Cu2MgSSe3Si (Cm, No. 8), biaxially strained by -1.6% in the (001) plane by SCAN+rVV10 -> electron effective mass 0.18 electron masses
O2S (Aea2, No. 41), -1% strain applied along the [010] axis by rev-vdW-DF2 -> hole mass (harmonic mean over directions) 1.930 m_e, energy relative to the unstrained cell 0.191 meV/atom, uniaxial stress, positive in tension -0.161 GPa
MoNiO4 (Cmcm, No. 63), UUDD spin arrangement by N12 -> calculated band gap 1.1 eV; vs experiment: MoNiO4 (C2/m): band gap 2.0 eV
GaS (R-3m, No. 166) by HSE06+D3 -> calculated band gap 2.6 eV; vs experiment: GaS (3-layer polytype, R-3m): band gap 2.55 eV (film, room-temperature photoluminescence)
CuNiRu4 (P3m1, No. 156) by DFT (LDA) -> calculated band gap 0.0 eV
AgIn3Ir2Y3 (P-62m, No. 189), at a pressure of 4 GPa by DFT (LDA) -> density of states within about 0.2 eV of the Fermi level 0.643 states/eV per atom
Cl2FLa (P6_3/mmc, No. 194) by HSE06+D3 -> lattice constant a 4.158 Å, lattice constant c 13.11 Å, density 3.872 g/cm³, mean distance to the nearest neighbour 2.692 Å, shortest distance from Cl to its first shell of neighbours 2.983 Å, longest distance from Cl to its first shell of neighbours 2.983 Å
AlHfN6Zr4 (C2/m, No. 12) by PET-OMat-S (machine-learned potential) -> lowest optical phonon at the zone centre (negative if imaginary) 123.1 cm⁻¹
beta-InSe, biaxially strained by +1% in the (0001) plane by r2SCAN+D3(BJ) -> volume 30 Å³ per atom
CoFe4Ni15 (P4/mmm, No. 123) by SevenNet-l3i5 (machine-learned potential) -> shear modulus (Hill average) 84.30 GPa, Young's modulus (Hill average) 221.3 GPa, elastic constant C11 264.6 GPa, elastic constant C12 163.6 GPa, elastic constant C13 163.4 GPa, elastic constant C33 259.9 GPa
RbLiZnTe2 (I-4m2) by PET-OMAD-S (machine-learned potential) -> lowest optical phonon at the zone centre (negative if imaginary) 59.42 cm⁻¹
NiPt3Si8 (Pm-3m, No. 221), biaxially strained by +2.4% in the (110) plane by LAK -> calculated band gap 0.0 eV